Simulation summary

[GGA-PBEsol] elpasolite InNaCs₂F₆: lowest zone-center optical phonon frequency (negative if imaginary) = 70.86 1/cm, Tr(κ_L)/3 at 300 K = 1.074 W/(m K), average lattice thermal conductivity of the isotopically pure crystal at 300 K = 1.074 W/(m K)
[GGA-PBE] zinc-blende BP (space group F-43m), -3% uniaxial strain along [111]: calculated E_g^dir = 3.075 eV [observed: BP (F-43m): smallest direct gap 4.25 eV (film, photo- and electroreflectance)]
[PET-OMat-S (machine-learned potential)] dolomite MgCaC₂O₆: Tr(κ_L)/3 at 300 K = 6.226 W/(m K), κ_L perpendicular to c at 300 K = 6.575 W/(m K), lattice thermal conductivity κ_L along c at 300 K = 5.528 W/(m K), average lattice thermal conductivity of the isotopically pure crystal at 300 K = 6.268 W/(m K) [observed: thermal conductivity 5.51 W/(m K) (dolomite, 293 K), thermal conductivity 4.7 W/(m K) (dolomite, single crystal, in the basal plane, 298 K), thermal conductivity 4.3 W/(m K) (dolomite, single crystal, along c, 298 K)]
[GGA-PBEsol] ruarsite (RuAsS) (space group P2₁/c, #14): crystal density = 7.233 g/cm³, mean nearest-neighbour distance = 2.326 Å, cell parameter a = 5.886 Å, b = 5.872 Å, lattice constant c = 5.934 Å, lattice angle β of the conventional cell = 111.3 deg [observed: density 7.08 g/cm³ (arsenopyrite type, 298 K, X-ray density), a = 5.945, b = 5.92, c = 6.025 Å (X-ray powder diffractometry, on the paper's own axes)]
[rSCAN] GaBP₂ (space group P4̄m2, #115), -1.5% biaxial strain in the (001) plane, other dimensions held: energy relative to the unstrained structure = 6.445 meV per atom, ⟨σ_∥⟩ (tension positive) = -4.424 GPa
[GGA-PBE] TiSi₂C₃ (space group I4̄m2, #119), +3% biaxial strain in the (001) plane: hole effective mass (harmonic mean over directions) = 0.779 mₑ, energy relative to the unstrained structure = 19.41 meV per atom, ⟨σ_∥⟩ (tension positive) = 8.971 GPa
[CHGNet 0.3.0 (machine-learned potential)] Zr2N2S (space group P-3m1): atomic volume = 15.1 A^3/atom [observed: volume 14.43 Å³/atom (diffraction)]
[SCAN] Ga2Cu (space group P-3m1), on the lattice of Al2Cu: DOS near E_F (about ±0.2 eV) = 0.263 states/eV per atom, avg. Fermi velocity v_F = 11.02 10⁵ m/s